Calculated properties

| Formula | Space group | Case | Method | Remark | Atomic volume [A^3/atom] | experimental value |
|---|---|---|---|---|---|---|
| Sc₄GaN₅ | R-3m | - | PET-MAD-S 1.6 (machine-learned potential) | - | 10.9 | - |
| Cs₂SiF₆ | Fm-3m | - | WC | - | 17.9 | volume 19.52 Å³/atom (diffraction) |
| TiRu₂MoN₄ | P3m1 | - | r2SCAN meta-GGA | - | 10.1 | - |
| MgHf₃N | Pm-3m | - | PET-OMAD-S (machine-learned potential) | - | 17.3 | - |
| Ga₃P₂Sb | Cm | - | DFT (PBEsol) | - | 22.7 | - |
| AgNaCu₂Se₂ | P-3m1 | - | PET-OMat-S (machine-learned potential) | - | 19.2 | - |
| α-As2Te3 | C2/m | - | rev-vdW-DF2 | - | 28.7 | volume 28.25 Å³/atom (diffraction) |
| MgCd₄Se₅ | R3m | under biaxial strain of -2.4% in the (0001) plane | r2SCAN meta-GGA | - | 27.6 | - |
| NaLi₂LaBi₂ | P-3m1 | - | DFT (PBEsol) | - | 25.2 | - |
| Cd₃ZnTe₄ | P-43m | - | Stillinger-Weber (force field) | - | 32.5 | - |
| Sc₆Co₃RuNi₂ | I4mm | - | SevenNet-l3i5 (machine-learned potential) | - | 15.7 | - |
| In₅Al₃Sb₈ | Cm | - | r2SCAN meta-GGA | - | 32.9 | - |
| Ba₃SrTa₂Se₉ | P-3m1 | - | MACE-MPA-0 (machine-learned potential) | - | 31.8 | - |
| YScRhNi | F-43m | - | r2SCAN meta-GGA | - | 17.9 | - |
| InSn₂ | I4/mmm | - | AM05 | doubtful: it relaxed to a cell whose proportions differ from the given one's by over 8% | 26.7 | - |
| Mo₃CuAl₄ | P4/mmm | - | r²SCAN+SOC | - | 14.6 | - |